Simulation summary

[GGA-PBEsol] AlB2-type HfB2 (space group P6/mmm): stiffness matrix element C33 = 470.8 GPa, stiffness matrix element C44 = 275.9 GPa, highest phonon frequency at q = 0 for the cell used in the calculation = 819.4 1/cm, Voigt-Reuss-Hill Poisson ratio ν_VRH = 0.138, speed of sound (longitudinal, polycrystalline) = 7.284 km s⁻¹, transverse elastic wave velocity in the polycrystal = 4.719 km s⁻¹; vs measured: Poisson's ratio = 0.12 (polycrystal)
[GGA-PBEsol] ordered Sc0.5In0.5N (space group P-4m2), -2% biaxial strain in the (001) plane: stiffness matrix element C33 = 196.1 GPa, stiffness matrix element C44 = 56.77 GPa, E(ε) − E(0) = 5.253 meV per atom, avg. in-plane stress (+ = tension) = -2.826 GPa, Voigt-Reuss-Hill Poisson ratio ν_VRH = 0.376, speed of sound (longitudinal, polycrystalline) = 6.169 km s⁻¹
[GGA-PBEsol] TaNbN (space group P4/nmm): stiffness matrix element C33 = 428.1 GPa, stiffness matrix element C44 = 94.31 GPa, ħω_p (directional average) = 5.364 eV, Drude plasma frequency for light polarized in the basal plane = 6.235 eV, Drude ħω_p (c-axis component) = 2.931 eV, ρ × λ (directional average) = 9.151 10⁻¹⁶ Ω m²
[GGA-PBE] WSiAs (space group P4/nmm): stiffness matrix element C33 = 279.4 GPa, stiffness matrix element C44 = 93.12 GPa, Voigt-Reuss-Hill Poisson ratio ν_VRH = 0.295, speed of sound (longitudinal, polycrystalline) = 5.228 km s⁻¹, transverse elastic wave velocity in the polycrystal = 2.819 km s⁻¹, Debye temperature (elastic) = 374.2 K
[GGA-PBEsol] wurtzite BeO (space group P6_3mc): stiffness matrix element C33 = 474.2 GPa, stiffness matrix element C44 = 136.9 GPa, Voigt-Reuss-Hill Poisson ratio ν_VRH = 0.213, speed of sound (longitudinal, polycrystalline) = 11.84 km s⁻¹, transverse elastic wave velocity in the polycrystal = 7.150 km s⁻¹, Debye temperature (elastic) = 1237 K; vs measured: C33 = 491.6 GPa (single crystal, 300 K), C44 = 147.7 GPa (wurtzite, single crystal, 298 K, adiabatic), Poisson's ratio = 0.201 (isotropic average of measured elastic constants), longitudinal speed of sound = 11.5 km/s (ceramic, sample density 2.84 g/cm3, not fully dense), transverse speed of sound = 7059 m/s (ceramic, 99.5% pure, density 2.86 g/cm3, goniometric acoustic velocity), Debye temperature = 1260 K (hexagonal)
[GGA-PBEsol] hcp Mg (space group P6_3/mmc): stiffness matrix element C33 = 71.04 GPa, stiffness matrix element C44 = 19.35 GPa, Voigt-Reuss-Hill Poisson ratio ν_VRH = 0.273, speed of sound (longitudinal, polycrystalline) = 6.021 km s⁻¹, transverse elastic wave velocity in the polycrystal = 3.365 km s⁻¹, Debye temperature (elastic) = 395.6 K; vs measured: C33 = 61.7 GPa (hexagonal, single crystal, 293 K, ultrasonic), C44 = 16.32 GPa (hcp, single crystal, 298 K, adiabatic), Poisson's ratio = 0.29 (polycrystal, 295 K), longitudinal speed of sound = 5.8 km/s (isotropic material), transverse speed of sound = 3.05 km/s (polycrystal, 295 K), Debye temperature = 403 K (calorimetric, low-temperature limit)
[GGA-PBEsol] RbYS2 (space group R-3m): stiffness matrix element C33 = 83.52 GPa, stiffness matrix element C44 = 28.25 GPa, Voigt-Reuss-Hill Poisson ratio ν_VRH = 0.244, speed of sound (longitudinal, polycrystalline) = 4.762 km s⁻¹, transverse elastic wave velocity in the polycrystal = 2.772 km s⁻¹, Debye temperature (elastic) = 307.4 K
[GGA-PBEsol] MoAl2 (space group P6/mmm): stiffness matrix element C33 = 382.0 GPa, stiffness matrix element C44 = 63.16 GPa, Voigt-Reuss-Hill Poisson ratio ν_VRH = 0.305, speed of sound (longitudinal, polycrystalline) = 6.823 km s⁻¹, transverse elastic wave velocity in the polycrystal = 3.614 km s⁻¹, Debye temperature (elastic) = 488.9 K
[LDA] KYS2 (space group R-3m): stiffness matrix element C33 = 84.78 GPa, stiffness matrix element C44 = 33.93 GPa, Voigt-Reuss-Hill Poisson ratio ν_VRH = 0.239, speed of sound (longitudinal, polycrystalline) = 5.402 km s⁻¹, transverse elastic wave velocity in the polycrystal = 3.162 km s⁻¹, Debye temperature (elastic) = 361.9 K
[LDA] SnZrSe4 (space group I-4): stiffness matrix element C33 = 35.52 GPa, stiffness matrix element C44 = 10.20 GPa, Voigt-Reuss-Hill Poisson ratio ν_VRH = 0.332, speed of sound (longitudinal, polycrystalline) = 2.461 km s⁻¹, transverse elastic wave velocity in the polycrystal = 1.236 km s⁻¹, Debye temperature (elastic) = 135.4 K
[GGA-PBEsol] W2TaC3 (space group P-6m2): stiffness matrix element C33 = 911.1 GPa, stiffness matrix element C44 = 232.2 GPa, ħω_p (directional average) = 4.063 eV, Drude plasma frequency for light polarized in the basal plane = 4.738 eV, Drude ħω_p (c-axis component) = 2.155 eV, ρ × λ (directional average) = 13.82 10⁻¹⁶ Ω m²
[GGA-PBEsol] Ta2WCN2 (space group P3m1): stiffness matrix element C33 = 874.6 GPa, stiffness matrix element C44 = 264.3 GPa, ħω_p (directional average) = 1.588 eV, Drude plasma frequency for light polarized in the basal plane = 1.781 eV, Drude ħω_p (c-axis component) = 1.103 eV, ρ × λ (directional average) = 64.45 10⁻¹⁶ Ω m²
[GGA-PBEsol] HfNi2Si2 (space group I4/mmm): stiffness matrix element C33 = 297.4 GPa, stiffness matrix element C44 = 100.4 GPa, Voigt-Reuss-Hill Poisson ratio ν_VRH = 0.309, speed of sound (longitudinal, polycrystalline) = 5.841 km s⁻¹, transverse elastic wave velocity in the polycrystal = 3.073 km s⁻¹, Debye temperature (elastic) = 432.6 K
[r²SCAN] TaNbC (space group P3m1): stiffness matrix element C33 = 491.1 GPa, stiffness matrix element C44 = 115.2 GPa, ħω_p (directional average) = 3.373 eV, Drude plasma frequency for light polarized in the basal plane = 3.244 eV, Drude ħω_p (c-axis component) = 3.617 eV, ρ × λ (directional average) = 24.02 10⁻¹⁶ Ω m²
[GGA-PBEsol] SrPd2P2 (space group I4/mmm): stiffness matrix element C33 = 203.2 GPa, stiffness matrix element C44 = 69.32 GPa, Voigt-Reuss-Hill Poisson ratio ν_VRH = 0.294, speed of sound (longitudinal, polycrystalline) = 5.267 km s⁻¹, transverse elastic wave velocity in the polycrystal = 2.847 km s⁻¹, Debye temperature (elastic) = 366.8 K; vs measured: Debye temperature = 302 K (single crystal, calorimetric, relaxation calorimetry)
[GGA-PBEsol] 2H-AgGaO2: stiffness matrix element C33 = 437.9 GPa, stiffness matrix element C44 = 16.41 GPa, Voigt-Reuss-Hill Poisson ratio ν_VRH = 0.357
[GGA-PBEsol] LaBr3 (space group P6_3/m), on the lattice of LaCl3: stiffness matrix element C33 = 103.0 GPa, stiffness matrix element C44 = 45.38 GPa, Voigt-Reuss-Hill Poisson ratio ν_VRH = 0.338, speed of sound (longitudinal, polycrystalline) = 4.003 km s⁻¹, transverse elastic wave velocity in the polycrystal = 1.979 km s⁻¹, Debye temperature (elastic) = 224.0 K
[GGA-PBEsol] Sc2GaN3 (space group I4/mmm): stiffness matrix element C33 = 368.0 GPa, stiffness matrix element C44 = 156.2 GPa, Voigt-Reuss-Hill Poisson ratio ν_VRH = 0.219, speed of sound (longitudinal, polycrystalline) = 8.792 km s⁻¹, transverse elastic wave velocity in the polycrystal = 5.274 km s⁻¹, Debye temperature (elastic) = 789.2 K
[GGA-PBEsol] HfZrTiN3 (space group I4mm): stiffness matrix element C33 = 552.6 GPa, stiffness matrix element C44 = 129.2 GPa, Voigt-Reuss-Hill Poisson ratio ν_VRH = 0.245, speed of sound (longitudinal, polycrystalline) = 7.395 km s⁻¹, transverse elastic wave velocity in the polycrystal = 4.299 km s⁻¹, Debye temperature (elastic) = 639.2 K
[GGA-PBEsol] xenotime YPO4 (space group I41/amd): stiffness matrix element C33 = 365.8 GPa, stiffness matrix element C44 = 73.50 GPa, Voigt-Reuss-Hill Poisson ratio ν_VRH = 0.311, speed of sound (longitudinal, polycrystalline) = 7.345 km s⁻¹, transverse elastic wave velocity in the polycrystal = 3.845 km s⁻¹, Debye temperature (elastic) = 561.1 K
[GGA-PBEsol] CuAu-type NaBi: stiffness matrix element C33 = 51.43 GPa, stiffness matrix element C44 = 12.71 GPa, Voigt-Reuss-Hill Poisson ratio ν_VRH = 0.275, speed of sound (longitudinal, polycrystalline) = 2.819 km s⁻¹, transverse elastic wave velocity in the polycrystal = 1.572 km s⁻¹, Debye temperature (elastic) = 172.0 K; vs measured: Debye temperature = 140 K (tetragonal, calorimetric, low-temperature heat capacity)
[GGA-PBEsol] delafossite CuInO2 (space group R-3m), at 1.5 GPa: stiffness matrix element C33 = 356.4 GPa, stiffness matrix element C44 = 16.58 GPa, Voigt-Reuss-Hill Poisson ratio ν_VRH = 0.382, speed of sound (longitudinal, polycrystalline) = 5.418 km s⁻¹, transverse elastic wave velocity in the polycrystal = 2.371 km s⁻¹, Debye temperature (elastic) = 335.7 K
[GGA-PBEsol] Zr2RuN (space group P6_3/mmc): stiffness matrix element C33 = 385.9 GPa, stiffness matrix element C44 = 56.71 GPa, Voigt-Reuss-Hill Poisson ratio ν_VRH = 0.318, speed of sound (longitudinal, polycrystalline) = 6.170 km s⁻¹, transverse elastic wave velocity in the polycrystal = 3.189 km s⁻¹, Debye temperature (elastic) = 433.2 K
[GGA-PBEsol] ordered Hf0.5Ti0.5C (space group P4/nmm): stiffness matrix element C33 = 544.0 GPa, stiffness matrix element C44 = 167.7 GPa, Voigt-Reuss-Hill Poisson ratio ν_VRH = 0.204, speed of sound (longitudinal, polycrystalline) = 7.314 km s⁻¹, transverse elastic wave velocity in the polycrystal = 4.461 km s⁻¹, Debye temperature (elastic) = 656.7 K